Crystal; Space group; System; measured; Method; Remark; Result
RbCdF2Cl; P4mm; -; -; DFT (PBEsol); -; "mean electronic relative permittivity 2.546; long-wavelength refractive index (mean over directions) 1.596; birefringence (extraordinary less ordinary index) 0.046"
Mg3Ca3N4; C2; -; -; DFT (PBEsol); doubtful; "mean electronic relative permittivity 7.096; long-wavelength refractive index (mean over directions) 2.664"
Zn3AsBrCl2; Pm; -; -; DFT (PBEsol); doubtful; "mean electronic relative permittivity 4.926; long-wavelength refractive index (mean over directions) 2.219"
CsAuSe3; C2/c; -; -; r2SCAN meta-GGA; -; "mean electronic relative permittivity 5.951; long-wavelength refractive index (mean over directions) 2.439"
TiNa2Rb2Se4; C222; -; -; r2SCAN meta-GGA; -; "mean electronic relative permittivity 3.444; long-wavelength refractive index (mean over directions) 1.856"
HgCd2MgS4; Pm; -; -; DFT (PBEsol); doubtful; "mean electronic relative permittivity 6.273; long-wavelength refractive index (mean over directions) 2.505"
NbScMg2O6; Fm-3m; -; -; DFT (PBEsol); doubtful; "mean electronic relative permittivity 5.389; long-wavelength refractive index (mean over directions) 2.321"
R-diniobium pentoxide; C2/m; -3% uniaxial strain along [001], other dimensions held; unstrained Nb2O5 (B, C2/c): refractive index 2.64 (at 632.8 nm); DFT (PBEsol); -; "mean electronic relative permittivity 5.727; long-wavelength refractive index (mean over directions) 2.393"
AlGa2P2Sb; Cm; +2% biaxial strain in the (100) plane, other dimensions held; -; r2SCAN meta-GGA; doubtful; "mean electronic relative permittivity 10.52; long-wavelength refractive index (mean over directions) 3.243"
Au2Cs3Cl; P4/mmm; -; -; r2SCAN meta-GGA; -; "mean electronic relative permittivity 4.135; long-wavelength refractive index (mean over directions) 2.034; birefringence (extraordinary less ordinary index) -0.116"
PbCd2S3; Imm2; -; -; AM05; -; "mean electronic relative permittivity 6.334; long-wavelength refractive index (mean over directions) 2.517"
Be2LiKSb2; P-3m1; -; -; DFT (PBEsol); doubtful; "mean electronic relative permittivity 9.648; long-wavelength refractive index (mean over directions) 3.106"
AuKCsP; P2_1/m; at 1 GPa; -; DFT (PBEsol); doubtful; "mean electronic relative permittivity 7.608; long-wavelength refractive index (mean over directions) 2.758"
ZnMgSi2As4; Pc; -; -; r2SCAN+D3(BJ); -; "mean electronic relative permittivity 9.675; long-wavelength refractive index (mean over directions) 3.111"
Mg2SrBa3P4; Cm; -; -; r2SCAN meta-GGA; -; "mean electronic relative permittivity 7.335; long-wavelength refractive index (mean over directions) 2.708"
cubic BAs; F-43m; -; refractive index 3.04 (at 908 nm, Fabry-Perot interference); DFT (PBEsol); -; "mean electronic relative permittivity 9.868; long-wavelength refractive index (mean over directions) 3.141; birefringence (extraordinary less ordinary index) 0.000"
ZnHgMg2S4; R3m; -; -; DFT (PBEsol); doubtful; "mean electronic relative permittivity 5.761; long-wavelength refractive index (mean over directions) 2.400"
Al2Cd4AsPN8; Pm; -; -; r2SCAN meta-GGA; doubtful; "mean electronic relative permittivity 5.589; long-wavelength refractive index (mean over directions) 2.364"
Zn4MgSeTe4; R3m; -; -; r2SCAN+D4; doubtful; "mean electronic relative permittivity 7.001; long-wavelength refractive index (mean over directions) 2.646"
SnGeSiO6; P312; -4.5% biaxial strain in the (0001) plane; -; N12; -; "mean electronic relative permittivity 3.764; long-wavelength refractive index (mean over directions) 1.940; birefringence (extraordinary less ordinary index) 0.026"
BiLaRb2Se4; P2/m; -; -; r2SCAN meta-GGA; -; "mean electronic relative permittivity 6.053; long-wavelength refractive index (mean over directions) 2.460"
ScGa4AlSb6; P3m1; -; -; r2SCAN meta-GGA; doubtful; "mean electronic relative permittivity 13.50; long-wavelength refractive index (mean over directions) 3.674"
AlGa3P2As2; P3m1; +2.4% uniaxial strain along [1-100], other dimensions held; -; r2SCAN+D3(BJ)-ATM; doubtful; "mean electronic relative permittivity 9.650; long-wavelength refractive index (mean over directions) 3.106"
Y2OS2; Ibam; -; -; DFT (PBEsol); doubtful; "mean electronic relative permittivity 6.596; long-wavelength refractive index (mean over directions) 2.568"